First-principles data

B6CeIn5O18 (P-3) by r²SCAN (remark: the magnetic order is undecided) -> maximum local moment m_max 0.96 μ_B, saturation magnetic polarisation J_s 0.04 T, lowest energy among non-FM spin configurations, referenced to FM 0.0 meV per magnetic atom
ordered LaGa0.5Al1.5 (R-3m) by r²SCAN -> net spin moment 0.00 μB/atom
N9Ta8 (P6_3/mcm) by r²SCAN -> G 208 GPa, Young modulus 515 GPa
Bi2F4S (Cm) by r2SCAN+D4 -> ΔH_f -2.02 eV atom⁻¹
HfTa (Cmmm) by r²SCAN -> ΔH_f 0.18 eV atom⁻¹
MgRbSb (P6_3/mmc) by r²SCAN -> bulk elastic modulus 22 GPa
BaS3Sb6Sc6Sr2Zr6 (Immm) by r²SCAN -> atomic volume 24.5 Å³/atom
Ti9GeS16 (P-3m1) by r²SCAN -> maximum local moment m_max 0.54 μ_B, saturation magnetic polarisation J_s 0.09 T, magnitude of the spin polarization at the Fermi level 74 %, lowest energy among non-FM spin configurations, referenced to FM 10 meV per magnetic atom
InO4V2 (I4_1/amd) by r²SCAN -> atomic volume 11.7 Å³/atom
AsNiTa(111) (Pnma), non-spin-polarized by r²SCAN -> surface energy σ 1.43 J m-2
As2Mn3O8 (P4_332) by HSE -> calculated E_g 3.06 eV
RaTe (Fm-3m) by r2SCAN+rVV10 -> net spin moment 0.00 μB/atom
MgNi7O16Si4 (R-3m), ion: O, by: vacancy, directions: 3 by a learned potential (on structures that it relaxed and DFT didn't) -> 3D percolation barrier for oxygen vacancy hopping, computed with a machine-learning force field (MLFF) 1.99 eV
BaGa2Si4Te12 (I422) by GGA-PBEsol -> density 4.90 g/cm^3, ΔE vs. competing phases 35 meV/atom, total DOS at the Fermi energy 0.02 per eV per atom
TiO2(B) (C2/m) by r2SCAN+rVV10 -> ΔH_f -3.37 eV atom⁻¹; vs experiment: TiO2 (P42/mnm): formation enthalpy -943.9 kJ/mol, or -3.261 eV/atom (298 K, CODATA review of thermochemical data)
Al3BC3 (R3c) by r²SCAN -> bulk elastic modulus 178 GPa; vs experiment: Al3BC3 (phase not stated): bulk modulus 123 GPa (ceramic)